DFT results

SnAgCs2Cl5 (Ima2); DFT (r2SCAN); volume 35.2 Å³/atom
Tb4O3Cl6 (P-31m); r²SCAN+rVV10; volume 22.3 Å³/atom
Y2SiO4CN2 (P-1); r²SCAN+rVV10; volume 12.0 Å³/atom
AuRbCs (Cmcm); DFT-PBEsol; volume 50.6 Å³/atom
MoB3 (R-3m); DFT (r2SCAN); volume 9.2 Å³/atom
C14 Ir2Mg; DFT (r2SCAN); volume 16.2 Å³/atom [experiment: volume = 16.17 Å³/atom (diffraction)]
La5ThIn2 (I4/mmm); DFT (r2SCAN); volume 32.2 Å³/atom
BiCaO2Br (P21/m); hybrid DFT (HSE06); volume 21.2 Å³/atom